Simulation summary

| compound | space group | system | theory | volume [Å³ per atom] | measured |
|---|---|---|---|---|---|
| CuLaOS | P4/nmm | +0.5% isotropic strain within the (110) plane | PET-OMat-S (machine-learned potential) | 17.1 | unstrained CuLaOS (P4/nmm): volume = 17.00 Å³/atom (diffraction) |
| CaHfO8Ta2 | P2 | ε_[001] = -2.4%, uniaxial | PET-OMAD-S (machine-learned potential) | 12.1 | - |
| CuO | F-43m | - | SevenNet-l3i5 (machine-learned potential) | 11.7 | CuO (C2/c): volume = 10.11 Å³/atom (diffraction) |
| face-centered cubic Au | - | ε_[001] = +0.8%, uniaxial | EAM (force field) | 16.9 | unstrained Au (Fm-3m): volume = 16.96 Å³/atom (diffraction) |
| NaO3Ta | R3c | - | MACE-MPA-0 (machine-learned potential) | 12.3 | NaO3Ta (Pnma): volume = 11.74 Å³/atom (diffraction) |
| rock-salt CaO | - | - | LDA | 13.1 | volume = 13.92 Å³/atom (300 K, diffraction) |
| SiGe2N4 | P21/m | +1.5% biaxial strain in the (001) plane | LDA | 11.5 | - |
| Cd2SeTe | P4/mmm | at 1.5 GPa | r2SCAN | 25.1 | - |
| corundum-type In2O3 | - | - | LDA | 12.6 | volume = 12.61 Å³/atom (diffraction) |
| Ag2BiIn2 | P3m1 | - | PET-OMat-S (machine-learned potential) | 25.6 | - |
| MnCoPd3Ni3 | P-4m2 | -0.5% biaxial strain in the (001) plane | PBEsol | 12.3 | - |
| BiIn2SbTe6 | R3m | +2% isotropic strain within the (001) plane | PBE+D3(BJ) | 31.8 | - |
| elpasolite Cs2LiYCl6 | Fm-3m | -0.8% uniaxial strain along [001] | PET-OMat-S (machine-learned potential) | 29.9 | unstrained Cs2LiYCl6 (Fm-3m): volume = 28.82 Å³/atom (diffraction) |
| RuSi2 | Fm-3m | - | PBE | 15.4 | - |
| CdHgSSe | R3m | ε_[0001] = +2.4%, uniaxial | PET-OMAD-S (machine-learned potential) | 26.9 | - |
| BePbAs2 | R3m | - | PET-MAD-S 1.6 (machine-learned potential) | 23.8 | - |
| BInP2 | P-4m2 | - | PBE+D4 | 17.5 | - |
| AlIn2N4Sc | Pmmm | - | PBE | 11.6 | - |
| MgPb2S2Se | Imm2 | - | PBE | 25.2 | - |
| C3GeSi4 | R3m | - | LDA | 12.6 | - |
| Co4MgO5 | R3m | - | PBE | 11.6 | - |
| cubic CdF3Rb | - | - | SevenNet-0 (machine-learned potential) | 18.3 | - |
| PW | P-6m2 | - | PBE+SOC | 14.6 | PW (Pnma): volume = 14.39 Å³/atom (diffraction) |
| GeSb2Te4 | I-4m2 | - | LDA | 29.8 | - |